compound; space group; system; functional; calculated energy gap [eV]; lab value
lanthanum oxyfluoride; No. 166; lattice fixed to that of YOF; HSE06@PBE; 6.41; -
NiAs-type nickel(II) telluride; -; -; HSEsol; 0.00; -
antifluorite potassium selenide; No. 225; P = 2 GPa; GW (G0W0 from PBE); 4.03; -
CsYTe2; R-3m; -; PBE0@PBE; 2.60; -
zincblende boron phosphide; -; -; HSE06; 2.10; band gap 2.0 eV (300 K)
hexagonal La2O3; P-3m1; at 2.5 GPa; PBE0@PBE; 6.45; La2O3 (P-3m1) at ambient pressure: band gap 5.5 eV
InAlPAs; No. 25; -; GW (G0W0 from PBEsol); 1.58; -
MgZn2O3; No. 119; +1% (100) biaxial strain; rev-vdW-DF2; 1.39; MgZn2O3 (alloy, P63mc): band gap 3.99 eV (film, optical transmission)
PdAuGaSb; No. 156; -; r²SCAN; 0.00; -
YGaN2; No. 115; -; HSE06@PBE; 1.57; -
β-cristobalite silica; No. 122; under uniaxial strain of +1% in the [001] direction; GW (G0W0 from PBE); 8.91; unstrained SiO2 (quartz, P3121): band gap 9.0 eV (approximate)
Ba2AlGaSi2H2; No. 8; -; HSE06@PBE; 0.96; -
Li4Br3Cl; No. 221; -; PBE0@PBE; 7.38; -
vanadium diboride; No. 191; lattice fixed to that of TaB2; PBEsol; 0.00; unstrained VB2 (P6/mmm): band gap 0 eV (a metal, no gap)
antifluorite sodium oxide; -; -; GW (G0W0 from PBE); 3.70; -
GaAlSb2; No. 115; +2.4% (001) biaxial strain, out-of-plane dimension fixed; HSE06@PBE; 0.71; -
WTiN; No. 160; lattice fixed to that of WMoN; r²SCAN; 0.00; -
BaAg2As2; I4/mmm; -; PBEsol; 0.00; -
hexagonal diamond silicon; -; -; GFN1-xTB (tight binding); 0.47; band gap 1.2 eV (4-layer polytype, optical transmission)
B2PSb; No. 160; +3% (0001) biaxial strain; GW (G0W0 from PBE); 1.06; -
defect chalcopyrite HgAl2Se4; No. 82; -; PBE; 1.55; -
HfNb2N3; No. 139; -; optB88-vdW; 0.00; -
lithium fluoride; -; under uniaxial strain of +1.5% in the [001] direction; WC; 9.02; unstrained LiF (Fm-3m): band gap 13.6 eV (direct, at zone centre)
aluminum arsenide; -; -; PBE0; 2.96; band gap 2.16 eV (cubic, indirect)